First-principles data

At the HSE06@PBE level, w-BN (11-20) (7.7 Å thin film) shows an electron affinity of 2.1 eV. In the lab, BN (cubic, F-43m) shows an electron affinity of -0.3 eV. According to PBEsol+D3(BJ), GaAlN2 (11-20) in P3m1, no. 156 (4.8 Å thin film) has an electron affinity of 4.0 eV. According to TPSS, a 2D sheet of γ-InSe (layer count 2) has an electron affinity of 4.5 eV. Measurements on InSe (layered, R3m) find an electron affinity of 4.45 eV (few layers). According to DFT (PBE), Li2TaSbO6 (11-20) in R-3, no. 148 (7.8 Å thin film) has an electron affinity of 5.1 eV. At the DFT (PBEsol) level, the (11-20) surface of MgSiO3 in R3c (7.3 Å film) shows an electron affinity of 3.5 eV. At the PBE0@PBE level, a 2D sheet of Ga2TeSe in P-3m1, no. 164 (layer count 3) (remark: doubtful) shows an electron affinity of 3.4 eV. At the DFT (PBEsol) level, a 2D sheet of Pb3BrCl5 shows an electron affinity of 4.5 eV. According to PBE0@PBE, corundum-type Ga2O3 (0001) (9.0 Å thin film) has an electron affinity of 3.2 eV. Measurements on Ga2O3 (C2/m) find an electron affinity of 4 eV (approximate). At the PBE+D3(BJ) level, a sheet of HfSSe in C2/m (2 layers) shows an electron affinity of 5.1 eV. At the DFT (r2SCAN) level, PbSnSTe (100) in Pmmn, no. 59 (4.4 Å thin film) shows an electron affinity of 3.5 eV. According to HSE06@PBE, a sheet of WSSe in R3m (2 layers) (remark: doubtful) has an electron affinity of 3.0 eV. According to hybrid DFT (HSE06), Al5PAs3Sb (010) in Imm2, no. 44 (4.1 Å thin film) has an electron affinity of 3.4 eV. According to DFT (PBEsol), LuF3 (0001) in P-3c1, no. 165 (6.8 Å thin film) has an electron affinity of 2.1 eV. At the optB88-vdW level, LiGaS2 (010) in Pna21, no. 33 (7.9 Å thin film) shows an electron affinity of 3.8 eV. According to RPBE+D3, the (11-20) surface of InGaNSb in P3m1 (3.9 Å film) has an electron affinity of 3.4 eV. According to DFT (PBEsol), SiGe (001) in Pmma, no. 51 (16.6 Å thick hydrogen-passivated film) has an electron affinity of 3.9 eV. According to PBE0@PBE, a 2D sheet of In3Se2S in Cm, no. 8 (layer count 2) (remark: doubtful) has an electron affinity of 4.2 eV. At the DFT-LDA level, ZnTe (110) (10.6 Å thin film) shows an electron affinity of 3.6 eV. Measurements on ZnTe (cubic, F-43m) find an electron affinity of 3.53 eV (298 K). According to DFT (PBE), ZnSiN2 (11-20) in R3m, no. 160 (6.1 Å thin film) has an electron affinity of 4.2 eV. According to DFT (r2SCAN), Na4ZnCdS4 (001) in I222, no. 23 (16.3 Å thin film) has an electron affinity of 2.3 eV. According to DFT (PBEsol), the (010) surface of HfTiO4 in Pc (5.0 Å film) has an electron affinity of 4.6 eV. At the DFT-LDA level, a (10-10) film of CdO (about 12 Å thick) shows an electron affinity of 5.7 eV. At the TPSS level, Cd3Se2Te (11-20) in P3m1, no. 156 (6.6 Å thin film) shows an electron affinity of 3.8 eV. According to HSE06@PBE, Ir2SbAsS2 (001) in P21, no. 4 (5.9 Å thin film) has an electron affinity of 4.4 eV.